Computed values

- trigonal Sr₅Nb₄O₁₅ (P3̄c1): r2SCAN0 theoretical Eg (direct) 5.60 eV [observed: band gap = 4.04 eV (powder, diffuse reflectance onset)]
- Laves phase CsBi₂: vdW-DF-cx formation energy -0.4 eV per atom